Simulation summary

Calculations on BaHf(BO3)2 (space group R-3c) with DFT-r2SCAN yield a ΔE_f of -3.21 eV atom⁻¹.
With DFT-r2SCAN, we obtain for Tb2Fe3Al (space group R-3m) a ΔE_f of -0.13 eV atom⁻¹.
Calculations on BaBi3 (space group Pm-3m) with r²SCAN+rVV10 yield a ΔE_f of -0.56 eV atom⁻¹.
With DFT-r2SCAN, we obtain for hexavanadium tridecaoxide (space group Fmmm) a ΔE_f of -2.58 eV atom⁻¹. Experiment gives V6O13 (C2/m) a formation enthalpy of -4455 kJ/mol.
Calculations on Cu3Au-type PaIr3 with DFT-r2SCAN yield a ΔE_f of -0.89 eV atom⁻¹.
With r²SCAN+U, we obtain for Ni34Mn3O40 (space group I4/mmm) a ΔE_f of -1.31 eV atom⁻¹.
With DFT-r2SCAN, we obtain for ZnSc2O4 (space group Fd-3m) a ΔE_f of -3.19 eV atom⁻¹.
With HSE06+D3, we obtain for BiAsS3 (space group Pnma) a ΔE_f of -0.25 eV atom⁻¹.
With r²SCAN+rVV10, we obtain for Ba5Sb2O2 (space group Cc) a ΔE_f of -2.00 eV atom⁻¹.
Calculations on ErNiAl4 (space group Cmcm) with DFT-r2SCAN yield a ΔE_f of -0.58 eV atom⁻¹.
With DFT-r2SCAN, we obtain for MnCo5Al4 (space group R-3m) a ΔE_f of -0.46 eV atom⁻¹.
Calculations on Mg2Pd7Hg3 (space group I4/mmm) with DFT-r2SCAN yield a ΔE_f of -0.41 eV atom⁻¹.
Calculations on Cu3SbTe4 (space group C2/m) with r²SCAN+rVV10 yield a ΔE_f of 0.01 eV atom⁻¹.
Calculations on ThCo2Sn2 (space group P4/nmm) with DFT-r2SCAN yield a ΔE_f of -0.26 eV atom⁻¹.
Calculations on CdZn3S4 (space group Pmn21) with r²SCANh yield a ΔE_f of -0.97 eV atom⁻¹.
Calculations on hexagonal InGaO3 (space group P6_3/mmc) with DFT-HSE06 yield a ΔE_f of -1.79 eV atom⁻¹.
Calculations on La3CdO (space group Pm-3m) with DFT-r2SCAN yield a ΔE_f of -1.42 eV atom⁻¹.
With r²SCAN+rVV10, we obtain for zinc-blende aluminium nitride a ΔE_f of -1.65 eV atom⁻¹. In the lab, AlN (hexagonal, P63mc) shows a formation enthalpy of -318 kJ/mol, or -1.648 eV/atom (298 K).
With DFT-HSE06, we obtain for silver(I) molybdate (space group Fd-3m) a ΔE_f of -1.18 eV atom⁻¹. Measurements on Ag2MoO4 (Fd-3m) find a formation enthalpy of -840.9 kJ/mol.
Calculations on Sc2Se2S (space group Fddd) with DFT-r2SCAN yield a ΔE_f of -2.04 eV atom⁻¹.
Calculations on Cu2CdO4 (space group I4_1/a) with r²SCAN+rVV10 yield a ΔE_f of -0.92 eV atom⁻¹.
With r²SCAN+rVV10, we obtain for 2H-LiNbSe2 a ΔE_f of -1.25 eV atom⁻¹.
Calculations on HfWSi (space group Pnma) with DFT-r2SCAN yield a ΔE_f of -0.65 eV atom⁻¹.
With DFT-r2SCAN, we obtain for SrB2S4 (space group P2_1/c) a ΔE_f of -1.10 eV atom⁻¹.